Li2GeO3 (lithium metagermanate) in Aem2 by DFT (r2SCAN) -> volume per atom 11 Å^3/atom; vs observed: Li2GeO3 (Cmc21): volume = 10.66 Å³/atom (diffraction)
KNiCl3 (potassium nickel trichloride) in Pm-3m by r2SCAN+rVV10 -> volume per atom 22 Å^3/atom; vs observed: KNiCl3 (P63cm): volume = 23.80 Å³/atom (diffraction)
antifluorite magnesium germanide in Fm-3m by HSEsol -> volume per atom 21 Å^3/atom
CsCuThSe3 in Cmcm by DFT (r2SCAN) -> volume per atom 31 Å^3/atom
GdBO3 (gadolinium borate) in P21/c by DFT (r2SCAN) -> volume per atom 12 Å^3/atom; vs observed: GdBO3 (P63/mmc): volume = 12.60 Å³/atom (diffraction)
TiW2Cu in P4/nmm by DFT (PBE) -> volume per atom 15 Å^3/atom
CsSrAs in P4/nmm by r2SCAN+rVV10 -> volume per atom 40 Å^3/atom
Li3Ni2MnO6 in C2 by r2SCAN+U -> volume per atom 8 Å^3/atom
BeGeN2 in Pmc21 by DFT (r2SCAN) -> volume per atom 9 Å^3/atom
(Cl2O)2(Br2) in C2/m by r2SCAN+D4 -> volume per atom 26 Å^3/atom
HBO2 (metaboric acid) in Cc by r2SCAN0 -> volume per atom 7 Å^3/atom; vs observed: HBO2 (P21/c): volume = 8.79 Å³/atom (183 K, diffraction)
V3O in C2/m by r2SCAN+rVV10 -> volume per atom 11 Å^3/atom
MnPd3Te4 in P-3m1 by DFT (r2SCAN) -> volume per atom 22 Å^3/atom
BaC2O5 (barium pyrocarbonate) in P2/c by DFT (r2SCAN) -> volume per atom 14 Å^3/atom
Li3AuO3 in P42/mnm by HSEsol -> volume per atom 10 Å^3/atom; vs observed: volume = 10.60 Å³/atom (diffraction)
Gd4BiO4Br in Cmmm by r2SCAN+rVV10 -> volume per atom 20 Å^3/atom